First-principles data

| Formula | Symmetry | experimental value | Method | Remark | Volume [Å³/atom] |
|---|---|---|---|---|---|
| Fe2CoPt3Ni2 | Fmm2 | - | EAM (force field) | - | 11.9 |
| Ti5Ni2PdSi8 | Pm | - | MACE-MPA-0 (machine-learned potential) | - | 14.2 |
| In2Al3As5 | I-4m2 | - | SevenNet-l3i5 (machine-learned potential) | - | 26.0 |
| Heusler VFe2Al | - | - | DFT (PBEsol) | - | 11.2 |
| Cd5Hg3SSeTe6 | P1 | - | DFT (PBE) | - | 34.4 |
| rock-salt AgCl | Fm-3m | volume = 21.33 Å³/atom (diffraction) | DFT (PBE) | - | 22.1 |
| NbMoS3 | P21/m | - | GFN1-xTB (tight binding) | - | 17.2 |
| SrCd2PSb | P3m1 | - | vdW-DF-cx | - | 26.8 |
| Hf2TiZrS8 | P2/m | - | PBE+D3(BJ) | - | 20.8 |
| Hf2CN | P4/mmm | - | DFT-LDA | - | 11.6 |
| zinc-blende AlN | - | AlN (P63mc): volume = 10.43 Å³/atom (diffraction) | DFT (r2SCAN) | - | 10.4 |
| La2OS2 | Pnma | - | PET-MAD-S 1.6 (machine-learned potential) | - | 23.3 |
| ZnSb2O6 | P4_2/mnm | volume = 11.19 Å³/atom (diffraction) | PET-OMAD-S (machine-learned potential) | - | 11.5 |
| GaAl5As3P3 | Pmm2 | - | DFT (PBE) | - | 22.2 |
| AgCoAl | I4mm | - | DFT (PBEsol) | - | 13.4 |
| CdHgSTe | P3m1 | - | SevenNet-l3i5 (machine-learned potential) | - | 31.5 |
| Sb2Te3 | C2/m | Sb2Te3 (R-3m): volume = 31.24 Å³/atom (diffraction) | DFT-LDA | - | 31.9 |
| Ru2CoNiAl2 | P2/m | - | DFT-LDA | doubtful | 11.9 |
| HfO2 | Pbca | volume = 11.04 Å³/atom (diffraction) | DFT (PBEsol) | - | 11.4 |
| HfZrSn2Si4O16 | P-4m2 | - | DFT (PBE) | - | 11.1 |
| YBiCl6 | P4/mmm | - | DFT-LDA | - | 36.4 |
| Ca2TiGeO6 | P4/mmm | - | MACE-MPA-0+D3(BJ) (machine-learned potential) | - | 11.1 |
| Sc2InAl2N5 | C2/m | - | DFT (PBE) | - | 10.7 |
| BiSbO2Br2 | Imma | - | DFT-LDA | - | 19.3 |
| LiF | Fm-3m | volume = 8.17 Å³/atom (diffraction) | DFT (r2SCAN) | - | 7.9 |
| Au3CuSn4 | C2/m | - | PET-OMAD-S (machine-learned potential) | - | 21.4 |
| In3GaAlPAs4 | Cm | - | DFT (PBEsol) | - | 25.3 |
| CsKSe3 | Cmc2_1 | - | PET-MAD-S 1.6 (machine-learned potential) | - | 34.9 |
| AuSn2Sb2 | C2/c | - | DFT (PBEsol) | - | 25.1 |
| TaV2MoO6 | R3 | - | DFT (PBEsol) | doubtful | 10.4 |
| Na7LiSe4 | P-43m | - | r²SCAN+D3(BJ) | - | 24.4 |
| CdZnO2 | Cmmm | - | PBE+D3 | - | 15.1 |